Calculated properties

Within DD-r²SCANH, LiNbO3-type ZnSnO3 in R3c (+3% uniaxial strain along [1-100]) is found to have a calculated smallest valence-to-conduction band gap at the same k-point of 3.955 eV. Experimentally, unstrained ZnSnO3 (R3c) has a band gap of 3.4 eV. In₄Ga₃AlSb₈ in #115 was studied in sX-LDA, where its calculated smallest valence-to-conduction band gap at the same k-point equals 0.146 eV. Ba4Ge3O10 in I4/mmm (-0.75% uniaxial strain along [110]) was studied in PBEsol+D3, where its calculated smallest valence-to-conduction band gap at the same k-point equals 0.680 eV. Within ωB97X, TeO₂ in #46 is found to have a calculated smallest valence-to-conduction band gap at the same k-point of 8.420 eV. Experimentally, TeO2 (alpha-TeO2 (paratellurite), P41212) has a smallest direct gap of 3.79 eV (powder, diffuse reflectance spectroscopy). Within hybrid DFT (HSE06), LaInTe2 in Amm2 is found to have a calculated smallest valence-to-conduction band gap at the same k-point of 0.599 eV. Within r²SCAN+D3(BJ)-ATM, Ga₃AlP₃As in #25 is found to have a calculated smallest valence-to-conduction band gap at the same k-point of 1.826 eV. Sc₃AsSe₃Te₃ in #160 was studied in HSE06+D3(BJ), where its calculated smallest valence-to-conduction band gap at the same k-point equals 1.321 eV. Within DFT (PBEsol), Ba₂SrSnSe₃S in #6 is found to have a calculated smallest valence-to-conduction band gap at the same k-point of 1.807 eV.